CAM-B3LYP predicts that triclinic PtSi4P4 [No. 1] (remark: doubtful) has a theoretical widest band gap in the vicinity of the Fermi level of 2.915 eV and a theoretical energy gap between occupied and unoccupied states of 2.915 eV.
r2SCAN+D3(BJ) gives Ti substituting for Sn in chalcopyrite ZnSnAs2 [I-42d] (10% Ti) a theoretical widest band gap in the vicinity of the Fermi level of 0.824 eV and a theoretical energy gap between occupied and unoccupied states of 0.824 eV. As measured, undoped ZnSnAs2 (I-42d) has a band gap of 0.7 eV (polycrystal, thermal gap from Arrhenius slope of high-temperature conductivity).
DFT-HSE06 gives neutral xenon at an interstitial site (Xe_i) in monoclinic Y2NiF8 [No. 12] (33 atoms per supercell) a theoretical widest band gap in the vicinity of the Fermi level of 5.066 eV, a theoretical energy gap between occupied and unoccupied states of 5.066 eV, a total spin moment per cell of 6 μB and a max. atomic spin moment ms of 1.792 μB.
DFT-HSE06 gives Cr substituting for Mn in Li2MnSnSe4 [I-4] (1 in 4) a theoretical widest band gap in the vicinity of the Fermi level of 1.925 eV, a theoretical energy gap between occupied and unoccupied states of 1.925 eV, a total spin moment per cell of 1 μB and a max. atomic spin moment ms of 4.474 μB. Measurements on undoped Li2MnSnSe4 (orthorhombic) find a band gap of 2.03 eV.
DFT-PBEsol predicts that a neutral Rb vacancy (site 2 of 2) in Rb2O [R-3m] (24-atom cell) has a theoretical widest band gap in the vicinity of the Fermi level of 0.356 eV and a theoretical energy gap between occupied and unoccupied states of 0.000 eV.
TASK predicts that monoclinic Na2Li2RuO4 [No. 12] (remark: not the ground state) has a theoretical widest band gap in the vicinity of the Fermi level of 0.624 eV and a theoretical energy gap between occupied and unoccupied states of 0.624 eV.
DD-r2SCANH predicts that Ge substituting for As in Cd3AsI3 [Pm] (1 in 4) (remark: doubtful) has a theoretical widest band gap in the vicinity of the Fermi level of 0.978 eV.
DFT-HSE06 predicts that a neutral cesium-on-potassium antisite defect (Cs_K) in tetragonal Cs4KCuO2Se [No. 123] (36 atoms per supercell) has a theoretical widest band gap in the vicinity of the Fermi level of 2.100 eV and a theoretical energy gap between occupied and unoccupied states of 2.100 eV.
GW (G₀W₀@r2SCAN) predicts that a hafnium-on-zirconium substitution (Hf_Zr) in cubic LiZrPdAl [No. 216] (1 out of 8) has a theoretical widest band gap in the vicinity of the Fermi level of 1.177 eV and a theoretical energy gap between occupied and unoccupied states of 1.177 eV.
LAK predicts that a neutral tellurium-on-mercury antisite defect (Te_Hg) (next to 2 Se and 2 Te) in monoclinic Hg2Zn4SeTe5 [No. 8] (36 atoms per supercell) has a theoretical widest band gap in the vicinity of the Fermi level of 1.024 eV and a theoretical energy gap between occupied and unoccupied states of 1.024 eV.
HISS predicts that La substituting for Sr in SrO2 [Cmcm] (1 in 12) has a theoretical widest band gap in the vicinity of the Fermi level of 4.127 eV, a theoretical energy gap between occupied and unoccupied states of 4.127 eV, a total spin moment per cell of 1 μB and a max. atomic spin moment ms of 0.508 μB.
DFT-PBEsol predicts that a neutral indium-on-gallium antisite defect (In_Ga) (site 1 of 3) in monoclinic InGa5P6 [No. 3] (24 atoms per supercell) has a theoretical widest band gap in the vicinity of the Fermi level of 1.336 eV and a theoretical energy gap between occupied and unoccupied states of 1.336 eV.